Calculated properties

Within PBE+D3(BJ), Cd2ZnCl6 (cadmium zinc chloride) (space group C2/m) is found to have a volume per atom of 24 A^3/atom. Na2TaNbO6 (sodium tantalum niobium oxide) (space group P4/mmm) (-4.5% equibiaxial strain in (001)) was studied in PET-OMat-S (machine-learned potential), where its volume per atom equals 12 A^3/atom. Sc2AlGaO6 (scandium aluminum gallium oxide) (space group R3) (+1.2% equibiaxial strain in (0001)) was studied in DFT-PBE, where its out-of-plane strain normal to (0001) equals -0.920 %. Within DFT-PBE, hafnium titanate (HfTiO4) (space group P2_1/m) is found to have a volume per atom of 12 A^3/atom. CdHgSTe (space group P3m1) (-0.5% equibiaxial strain in (0001)) was studied in DFT-PBEsol, where its elastic strain energy equals 0.410 meV atom⁻¹ and its average in-plane stress (σxx + σyy)/2 (tensile > 0) equals -0.378 GPa. NaZnP (sodium zinc phosphide) (space group P6_3mc) (cell parameters taken from NaSnP) was studied in PET-MAD-S 1.6 (machine-learned potential) (remark: without LO-TO splitting), where its highest Γ-point phonon frequency equals 376 cm⁻¹. Within RPBE, MnFeAuAl (space group F-43m) is found to have a magnetization M of 1.2 Bohr magnetons per atom. HfO2 (space group Pca21) was studied in DFT-PBE, where its density ρ equals 10.35 g/cm^3, its mean nearest-neighbor separation equals 2.068 Å, its lattice parameter a equals 5.268 Å, its b-axis length equals 5.048 Å, its c-axis length equals 5.079 Å and its mean bond length between the Hf site and its 7 nearest neighbours equals 2.156 Å. Measurements on HfO2 (phase not stated) find a density of 10.2 g/cm³. Within PBE+D3, a 2D sheet of cadmium fluoride (CdF2) is found to have an average electron effective mass of 0.55 m_e. Within DFT-r2SCAN, the Ti-Ta-Ru-Ag compound TiTaRuAg (space group F-43m) (at a pressure of 2 GPa) is found to have a mean density of states in a window of roughly ±0.2 eV centred on EF of 0.727 states/eV per atom and a ⟨vF⟩ of 2.574 10⁵ m/s. Within DFT-PBEsol, SnGe3SSe3 (space group Pmm2) (+1.5% uniaxial deformation along [001]) is found to have a volume per atom of 23 A^3/atom. Within DFT (LDA), MgGeO3 (space group P4mm) is found to have a volume per atom of 11 A^3/atom. When MgGeO3 (C2/c) is measured, the volume is 10.88 Å³/atom (293 K, diffraction). Within SevenNet-l3i5 (machine-learned potential), Ge2Sb2Te5 (space group Cm) (+1% biaxial strain in the (001) plane) is found to have a volume per atom of 33 A^3/atom. the Ag-In compound Ag3In4 (space group I4/mmm) was studied in MACE-MPA-0 (machine-learned potential), where its lowest zone-centre optic mode frequency (negative when imaginary) equals 15.02 cm⁻¹. Within PBE+D3(BJ), W3MoSe4Te4 (space group Pmm2) (-3% uniaxial deformation along [001]) is found to have an average electron effective mass of 0.54 m_e. Within DFT (LDA), alpha-cristobalite germania (-1.2% equibiaxial strain in (001)) (remark: without LO-TO splitting) is found to have a highest Γ-point phonon frequency of 916 cm⁻¹. As measured, unstrained GeO2 (rutile, P42/mnm) has a highest zone-centre phonon of 870 cm⁻¹ (B2g Raman). PbBi2SnO6 (lead bismuth tin oxide) (space group R32) (at a pressure of 7.5 GPa) was studied in PBE0@PBE, where its calculated Eg equals 2.1 eV. Within DFT-PBE, Li5PS4Cl2 (space group Amm2) (-1.5% uniaxial deformation along [010]) is found to have an average electron effective mass of 1.23 m_e. Within DFT-r2SCAN, δ-molybdenum mononitride (space group P6_3mc) (-0.75% equibiaxial strain in (0001)) is found to have an out-of-plane strain normal to (0001) of 0.451 %. YInGa4N6 (yttrium indium gallium nitride) (space group Cm) (+1.2% equibiaxial strain in (010)) was studied in DFT-PBE, where its volume per atom equals 14 A^3/atom. Within SevenNet-0+D3(BJ) (machine-learned potential), Hg3PO4Br (space group P2_13) is found to have a lowest zone-centre optic mode frequency (negative when imaginary) of 16.10 cm⁻¹. Within RPBE+D3, wurtzite aluminum antimonide is found to have a lowest zone-centre optic mode frequency (negative when imaginary) of 46.73 cm⁻¹. K2PdC2 (space group P-3m1) (on the lattice of Rb2PdC2) was studied in rSCAN, where its calculated smallest direct gap equals 1.423 eV. Experiment gives unstrained K2PdC2 (P-3m1) a smallest direct gap of 2.55 eV (powder, diffuse reflectance). Within DFT-PBEsol, NaLiTaNbO6 (space group R3) ((0001)-plane biaxial strain: +1.5%, cell clamped out of plane) is found to have a mean nearest-neighbor separation of 1.979 Å, a shortest Li–neighbor distance in the first coordination shell of 2.169 Å and a maximum first-shell bond length around lithium of 2.343 Å. the Rb-Mg-Nd-Hg compound RbMgNdHg (space group F-43m) was studied in DFT-PBE (remark: not the ground state; doubtful: the cells may be in different spin or electronic states, so their differences needn't come from the stated change), where its mean density of states in a window of roughly ±0.2 eV centred on EF equals 5.097 states/eV per atom, its ⟨vF⟩ equals 0.684 10⁵ m/s, its electron spin polarization in an energy window around EF equals 80.10 % and its largest local magnetic moment (spin contribution) equals 3.595 μB. Within PBE+D3, SrCd2S3 (strontium cadmium sulfide) (space group Cmmm) is found to have a calculated Eg of 0.0 eV. Within B3LYP, Ca2ZrSnO6 (calcium zirconium tin oxide) (space group Fm-3m) is found to have a calculated smallest direct gap of 5.800 eV. NaLi2CuTiSe4 (space group P-42m) (at a pressure of 2 GPa) was studied in DFT-HSE06, where its calculated Eg equals 2.6 eV. Within DFT-PBEsol, PZT 50/50 (Pb2ZrTiO6) (space group R3m) is found to have a calculated smallest direct gap of 2.708 eV. Ba2ZrSnO6 (barium zirconium tin oxide) (space group P4/mmm) (+2.4% equibiaxial strain in (001)) was studied in DFT-PBE, where its volume per atom equals 15 A^3/atom. Within DFT-PBEsol, Be2YN2Cl (space group P-6m2) (+0.8% equibiaxial strain in (0001)) is found to have an average electron effective mass of 1.04 m_e. Within DFT (LDA), alpha-tin (space group Fd-3m) is found to have a volume per atom of 34 A^3/atom. In experiments on it, the volume is 34.19 Å³/atom (diffraction).